First-principles data

N12-SX gives triclinic BiPS (P1) (remark: doubtful: the cells may differ in a second way, such as a distortion that only some of them made, so their differences needn't come from the stated change) a calculated band-gap energy of 0.99 eV.
LDA predicts that a sheet of Ga6Se5S (Cm) (2 layers) has a calculated band-gap energy of 1.44 eV.
HSE12s gives Al5Si (P-62m) a calculated band-gap energy of 0.00 eV.
LDA predicts that orthorhombic Mg₃Y₃Hg₃TlIn₂ (Imm2) has a calculated band-gap energy of 0.00 eV.
HSE06 predicts that the (110) facet of monoclinic GaTaO₄ (gallium tantalate) (C2/m) (10.8 Å film) has a calculated band-gap energy of 5.35 eV. As measured, bulk GaTaO4 (P2/c) has a band gap of 4.61 eV (powder, diffuse reflectance).
HSE06 gives hexagonal SrCu₂Sn (112̄0) (P6₃/mmc) (8.8 Å film) a calculated band-gap energy of 0.00 eV.
GW (G0W0 from PBE) predicts that rhombohedral Ba₂AuS₂Br (R3̄m) has a calculated band-gap energy of 3.76 eV.
r²SCAN gives tetragonal HfTaNb (100) (I4mm) (8.4 Å film) a calculated band-gap energy of 0.00 eV.
HSE06 gives the (100) surface of Na2LiPSe4 (I-4) (7.1 Å film) a calculated band-gap energy of 2.95 eV.
vdW-DF-cx predicts that a (010)-cut slab of ScBiS₂ (about 7 Å thick ({11-20} on the underlying hexagonal axes), with La for the outermost Sc) (remark: doubtful: the gap is so narrow that the bands may be crossed or inverted) has a calculated band-gap energy of 0.10 eV.
HSE12s gives tetragonal Nb₄CrN₅ (001) (I4/m) (6.5 Å film) a calculated band-gap energy of 0.00 eV.
GGA-PBEsol predicts that orthorhombic Pd₂In (010) (Pnma) (10.4 Å film) has a calculated band-gap energy of 0.00 eV.
HSE06 predicts that hexagonal Pd₆SnSb₂ (101̄0) (P6̄2m) (12.9 Å film) has a calculated band-gap energy of 0.00 eV.
r²SCAN+rVV10+SOC gives ilmenite-type calcium tin oxide a calculated band-gap energy of 3.79 eV. As measured, it has a band gap of 4.4 eV (powder, optical absorption).
GGA-PBEsol gives rhombohedral LiLuTe₂ (R3̄m) a calculated band-gap energy of 0.81 eV.
rMGGAC predicts that a sheet of Mg2Al2S2Se3 (P-3m1) (1 layer) has a calculated band-gap energy of 2.56 eV.
HSE06 predicts that cubic BaSrSnBiO₆ (F4̄3m) has a calculated band-gap energy of 0.00 eV.
r²SCAN predicts that a (110)-cut slab of Ta₅W₄Ru (about 9 Å thick, with Ni for the outermost Ru) has a calculated band-gap energy of 0.00 eV.
BEEF-vdW predicts that monoclinic Hf₂CuGe (110) (P2₁/m) (9.0 Å film) has a calculated band-gap energy of 0.00 eV.
HSE03 predicts that orthorhombic Cd₂OSe (100) (Pnma) (15.0 Å film) has a calculated band-gap energy of 0.61 eV.
rVV10 predicts that an ultrathin sheet of monoclinic W₃S₄Te₂ (Cm) (1 layer) has a calculated band-gap energy of 1.46 eV.
HSE12s predicts that orthorhombic MgZr₃ (001) (Pmmn) (11.0 Å film) has a calculated band-gap energy of 0.00 eV.
HISS gives Sc2Rh4InAl (P4/mmm) a calculated band-gap energy of 0.00 eV.
HSE06 gives orthorhombic Mg₂Co₄As₃P (Amm2) a calculated band-gap energy of 0.00 eV.
r²SCAN gives hexagonal Sc₃GaO (101̄0) (P6₃/mmc) (5.3 Å film) a calculated band-gap energy of 0.00 eV.
HSE06 gives monoclinic FeCo₄Ge (100) (C2/m) (14.9 Å film) a calculated band-gap energy of 0.00 eV.
HSE06 predicts that tetragonal La₆AgGa (100) (I4/mmm) (10.6 Å film) has a calculated band-gap energy of 0.00 eV.
HSE06 gives the (10-10) surface of Pt2Ga2Al (P-3m1) (11.0 Å film) a calculated band-gap energy of 0.00 eV.
HISS+SOC predicts that the (100) surface of SrZnBiSb (I4/mmm) (9.0 Å film) has a calculated band-gap energy of 0.00 eV.
HSE06 predicts that hexagonal K₂HfH₆ (101̄0) (P6̄2m) (21.7 Å film) has a calculated band-gap energy of 3.93 eV.
GAM predicts that the (100) surface of Cs2SnBr4I2 (I4/mmm) (15.9 Å film) has a calculated band-gap energy of 1.17 eV. Experimentally, Cs2SnBr4I2 (alloy, Fm-3m) has an optical gap of 1.63 eV (film, UV-vis-NIR absorption edge).
LDA predicts that tetragonal HfTiPdCu (P4mm) has a calculated band-gap energy of 0.00 eV.